Calculated properties

## C4H4ILiO5 (P21/c, No. 14)
HSE06 results
calculated lowest direct bandgap: 3.64 eV
calculated electronic band gap Eg with SOC included: 3.40 eV
calculated spin-orbit-corrected direct band-gap energy: 3.52 eV

## ZrNb3C4 (R-3m)
r²SCAN results
Drude plasma energy ħΩ_p: 5.49 eV
RMS Fermi velocity: 6.33 ×10⁵ m/s
resistivity–mean free path product (ρλ): 10.9 ×10⁻¹⁶ Ω m²
ωp,min: 5.27 eV
maximum Drude plasma frequency: 5.60 eV
ρλ along the most favorable axis: 10.5 ×10⁻¹⁶ Ω m²

## Pd2Au8In (C2/m)
r²SCAN results
partial DOS of Pd 4d states at EF per eV and Pd atom: 0.40
partial DOS of Au 5d states at EF per eV and Au atom: 0.10
partial DOS of In 5s states at EF per eV and In atom: 0.16
partial DOS of In 5p states at EF per eV and In atom: 0.40

## europium orthochromite (EuCrO3)
HSE06 results
max. abs. magnetic moment per Eu atom (within atomic spheres): 5.92 μB
max. abs. magnetic moment per Cr atom (within atomic spheres): 2.40 μB
measured: ordered moment = 2.4 μB (for Cr, 3.5 K, neutron powder diffraction)